| formula | space group | case | functional | remark | result | observed |
|---|---|---|---|---|---|---|
| Al2 O6 Pb1 Ti1 | R32, rhombohedral | - | MACE-MPA-0 (machine-learned potential) | - | formation energy per atom -2.50 eV per atom | - |
| Mo6 Pb1 S4 Se4 | P-1, triclinic | biaxial ε∥ = +0.5%, (001) plane | DFT-PBE | - | E_strained − E_unstrained 0.029 meV per atom; mean in-plane stress σ∥ (positive = tensile) 0.483 GPa | - |
| Ge1 S4 Se4 Sn2 Ti1 | C2, monoclinic | - | DFT-PBEsol | - | electron effective mass 0.80 mₑ | - |
| Bi2 S1 Sb2 Te5 | - | 2D form | PBEsol+D3(BJ) | - | formation energy per atom -0.06 eV per atom | - |
| Cu1 Ni2 Sn1 | Ama2, orthorhombic | biaxial ε∥ = +1%, (001) plane | MACE-MPA-0 (machine-learned potential) | - | cell volume per atom 13.5 Å³ per atom | unstrained Cu1 Ni2 Sn1 (Fm-3m): volume = 13.05 Å³/atom (diffraction) |
| Hf1 S6 Sn2 | P-3m1, trigonal | biaxial ε∥ = -1%, (0001) plane | DFT-PBEsol | - | electron effective mass 0.49 mₑ | - |
| Cs2LiSbI6 | Fm-3m | +1.5% biaxial strain in the (001) plane, other dimensions held | DFT-r2SCAN | - | electron effective mass 0.37 mₑ | - |
| Al4 Co1 Ni3 | R-3m, rhombohedral | biaxial ε∥ = +3%, (0001) plane | EAM (force field) | - | cell volume per atom 12.0 Å³ per atom | - |
| Au4 Cd1 Cs2 S4 | Ibam, orthorhombic | - | DFT-PBE | - | formation energy per atom -0.61 eV per atom | - |
| O8 Si1 Sn6 | P63mc, hexagonal | - | DFT-PBE | doubtful: it includes the strain energy of another functional's geometry | formation energy per atom -1.54 eV per atom | - |
| Cu2 S4 Ta1 Tl1 | Ama2, orthorhombic | - | HSEsol | - | theoretical smallest direct gap 2.581 eV | - |
| Al2 As1 P1 | P3m1, trigonal | biaxial ε∥ = +1.2%, (0001) plane | DFT-PBE | - | cell volume per atom 22.6 Å³ per atom | - |
| Al1 Fe3 Ni3 Sb1 | Amm2, orthorhombic | (001)-plane biaxial strain: +1.5%, cell clamped out of plane | SevenNet-l3i5 (machine-learned potential) | - | E_strained − E_unstrained 5.637 meV per atom; mean in-plane stress σ∥ (positive = tensile) 4.621 GPa | - |
| Ti2Ag | I4/mmm | - | AM05 | - | DOS near EF (about ±0.2 eV) 0.686 states/eV per atom; mean Fermi velocity ⟨vF⟩ 3.284 10⁵ m/s | - |
| BPS4 | I222 | +1.2% biaxial strain in the (001) plane | CHGNet 0.3.0+D3(BJ) (machine-learned potential) | doubtful: it relaxed to a cell whose proportions differ from the given one's by over 8%; without LO-TO splitting | top zone-centre optical mode 443 cm⁻¹ | - |
| L10 PtZn | P4/mmm, tetragonal | biaxial ε∥ = -1.2%, (001) plane | PW91 | - | DOS near EF (about ±0.2 eV) 0.239 states/eV per atom; mean Fermi velocity ⟨vF⟩ 11.04 10⁵ m/s | - |
| Cs1 Ge1 I3 | P4/mbm, tetragonal | - | PET-OMat-S (machine-learned potential) | - | formation energy per atom -0.95 eV per atom | - |
| Cr2 Rh3 Sb1 | P-3m1, trigonal | - | DFT-PBE | - | net magnetization 1.30 μB/atom | - |
| Mn1 Te1 | Fm-3m, cubic | biaxial ε∥ = +1.5%, (111) plane | SevenNet-0 (machine-learned potential) | not the ground state | E_strained − E_unstrained 2.153 meV per atom; mean in-plane stress σ∥ (positive = tensile) 0.977 GPa | - |
| Co4GeSi3 | R3 | - | GFN1-xTB (tight binding) | - | cell volume per atom 11.6 Å³ per atom | - |
| N8 Si3 Zr3 | R3, rhombohedral | - | mBJ | - | theoretical smallest direct gap 3.202 eV | - |
| Ba1 Ca1 O6 Ti2 | Amm2, orthorhombic | - | DFT-r2SCAN | - | theoretical energy band gap 2.54 eV | - |
| C1 Si3 | P21/m, monoclinic | - | DFT-r2SCAN | without LO-TO splitting | top zone-centre optical mode 812 cm⁻¹ | - |
| Al1 Ga2 In1 S6 | Cm, monoclinic | - | PBE+D3 | doubtful | mh* (harmonic average over directions) 1.029 mₑ | - |
| TiO2 | P3221 | - | HSE03 | - | theoretical smallest direct gap 4.804 eV | TiO2 (anatase, I41/amd): smallest direct gap = 3.5 eV |
| F9 O3 V4 | C2, monoclinic | - | DFT-r2SCAN | - | largest single-site spin moment (m_max) 1.450 μB | - |
| InGaP2 | P-4m2 | on the lattice of InGaAs2 | DFT (LDA) | - | single-crystal elastic constant C33 84.55 GPa; single-crystal elastic constant C44 46.61 GPa; polycrystalline Poisson's ratio ν (Hill average) 0.168; longitudinal sound velocity vl (polycrystalline) 4.830 km/s; aggregate shear-wave velocity VS 3.052 km/s; Debye characteristic temperature from elastic data 342.6 K | - |
| HfSiC2 | P63mc | -1.5% biaxial strain in the (0001) plane | PET-OMAD-S (machine-learned potential) | - | cell volume per atom 12.8 Å³ per atom | - |
| Cd1 Hg2 Mg1 S1 Te3 | Amm2, orthorhombic | - | PET-OMat-S (machine-learned potential) | - | formation energy per atom -0.42 eV per atom | - |
| Ti3Mo3Al2C4 | P-3m1 | - | SevenNet-l3i5 (machine-learned potential) | - | single-crystal elastic constant C44 78.40 GPa | - |
| rhombohedral BaTiO3 | R3m, rhombohedral | (0001)-plane biaxial strain: +2%, cell clamped out of plane | DFT-PBEsol | - | mh* (harmonic average over directions) 1.355 mₑ; E_strained − E_unstrained 9.821 meV per atom; mean in-plane stress σ∥ (positive = tensile) 5.956 GPa | - |
| Li2 Nb1 O6 Sb1 | R3, rhombohedral | R3 ordered phase, 77% dissimilar pairs | DFT (LDA) | - | cell volume per atom 10.4 Å³ per atom | - |